DFT results

[r2SCAN+D4] HfMo6S14I4Br2Cl6 (space group C2/m): calculated density = 3.76 g/cc, energy relative to the most stable decomposition products = 67 meV/atom
[DFT-HSE06] ZnIn2SnSb4 (space group I-42m): calculated Eg (direct) = 0.41 eV
[DFT-r2SCAN] Ti7WCu8P12 (space group Pm): V/N = 14.7 Å³ per atom
[HSE06, as a correction to r2SCAN] orthorhombic Ba3PO2N2H (space group Pnma, no. 62), (011) surface: electron affinity (EA) from the HSE06 hybrid functional = -0.67 eV, HSE06 ionisation potential (IP) for the lowest-energy facet = 3.07 eV
[r2SCAN+rVV10] orthorhombic ZnBe2S3 (space group Cmc21, no. 36): formation enthalpy = -1.14 eV per atom
[DFT-r2SCAN] cubic Ce3ON3 (space group I-43m, no. 217): shear modulus of elasticity = 32 GPa, elastic modulus (E) = 86 GPa
[r2SCAN+rVV10] Ge2Nb5S10 (space group Cmcm): bulk modulus B = 68 GPa
[r2SCAN+rVV10] monoclinic Ba2CaBeO4 (space group P21/c, no. 14): calculated density = 5.15 g/cc, energy relative to the most stable decomposition products = 81 meV/atom, energy of cohesion = 5.69 eV per atom
[DFT-r2SCAN] orthorhombic RhPt5Cu2Al2 (space group Amm2, no. 38): shear modulus of elasticity = 69 GPa, elastic modulus (E) = 189 GPa
[DFT-r2SCAN] monoclinic Hf3PdSb7 (space group P21/m, no. 11): V/N = 23.2 Å³ per atom
[r2SCAN+rVV10] Bi2CoIrSe2 (space group P21): V/N = 20.8 Å³ per atom
[DFT-r2SCAN] rhombohedral Bi12HfO20 (space group R3, no. 146): magnetic moment per atom = 0.00 Bohr magnetons per atom
[the study of doping limits (r2SCAN, against HSE06's band edges)] Na3BiO4 (space group P2/c): EC − EF at the n-type doping limit = -1.28 eV
[r2SCAN+U ΔSCF, scaled to measurement] orthorhombic SrCaBN2Cl (space group Pnma, no. 62): position of the lowest-energy 4f-5d absorption band of trivalent cerium = 2.77 eV, photon energy of Ce(III) 5d-4f luminescence = 2.22 eV
[vdW-DF3-opt2] rhombohedral ScGeTe3 (space group R-3, no. 148): formation enthalpy = -0.64 eV per atom
[r2SCAN+rVV10] Li3TaTe4 (space group P-43m), (100) surface: ionization potential (IP) = 4.58 eV
[DFT-r2SCAN] monoclinic W2P (space group P21/m, no. 11): magnetic moment per atom = 0.00 Bohr magnetons per atom
[an optimally tuned hybrid (PBE-based)] hexagonal AlTe (space group P63/mmc, no. 194): tuned percentage of short-range HF exchange = 35.3 %, WF spread Ω for the orbital used to tune the hybrid = 3.11 Å²
[DFT-r2SCAN] tetragonal SrLaAlO4 (space group I4mm, no. 107): bulk modulus B = 161 GPa
[DFT-HSE06] orthorhombic Cs2Mg3S4 (space group Ibam, no. 72): calculated Eg (direct) = 4.57 eV, calculated electronic band gap Eg with SOC included = 4.53 eV
[RPBE] orthorhombic MgTi3N4 (space group Cmmm, no. 65), (201) surface: RPBE-calculated hydrogen adsorption energy ΔE_H* = 0.30 eV
[NEVPT2] Cu2HgSiS4 (space group Pmn21): Co²⁺ ⁴T_1(F) absorption band energy = 0.74 eV, d–d excitation energy to the ⁴T_1(P) state of Co(II) = 2.33 eV
[DFT-r2SCAN] trigonal Ag2Nb13S24 (space group P3m1, no. 156): V/N = 20.5 Å³ per atom
[DFT-HSE06] orthorhombic Ca3TeSe2 (space group Pmmn, no. 59): calculated band gap Eg = 2.30 eV
[RPBE] orthorhombic NbNi2Cu2 (space group Cmcm, no. 63), (010) surface (remark: on (010), next to Cu): Ea(CO2(g) dissociative adsorption, RPBE) = 1.62 eV, RPBE transition-state energy for CO2 dissociation = 1.62 eV
[DFT-r2SCAN] tetragonal Hf2Os4InSb (space group P4/mmm, no. 123): formation enthalpy = -0.27 eV per atom
[DFT-r2SCAN] orthorhombic La2ScZrN4 (space group Imma, no. 74): magnetic moment per atom = 0.00 Bohr magnetons per atom
[r2SCAN+rVV10] tetragonal Mg8TcSn7Sb16 (space group P-4, no. 81): calculated density = 4.72 g/cc, energy relative to the most stable decomposition products = 105 meV/atom, energy of cohesion = 2.94 eV per atom
[DFT-r2SCAN] Fe7Rh2Ga (space group P4/mmm): V/N = 12.4 Å³ per atom
[DFT-r2SCAN] Ni3Pt5 (space group P-3m1): shear modulus of elasticity = 86 GPa, elastic modulus (E) = 230 GPa
[DFT-r2SCAN] hcp Pt: V/N = 15.4 Å³ per atom; vs experiment: Pt (Fm-3m): volume 15.09 Å³/atom (diffraction)
[r2SCAN+U+rVV10] trigonal Ca4Ag7Co15Mn6O42 (space group P3, no. 143) (remark: the magnetic order is undecided): maximum atomic magnetic moment μ_max = 2.60 Bohr magnetons, μ_0M_s = 0.27 T, energy advantage of parallel spin alignment over the best alternative arrangement = 0.0 meV per magnetic atom